First-principles data

NaBiHf<sub>2</sub>O<sub>6</sub> (space group I-42m) was studied in DFT-PBEsol, where its average volume per atom equals 13 Å^3/atom.

Mg<sub>4</sub>Ge<sub>2</sub>SnSiN<sub>8</sub> (space group P1) was studied in HSE06@PBE, where its calculated direct band gap equals 3.676 eV.

SnSb<sub>7</sub> (space group R3m) was studied in MACE-MPA-0 (machine-learned potential), where its average volume per atom equals 32 Å^3/atom.

Experimentally, LiAlO2 (P41212) has a volume of 10.43 Å³/atom (345 K, diffraction). Within DFT (LDA), layered alpha-lithium aluminate is found to have an average volume per atom of 8 Å^3/atom.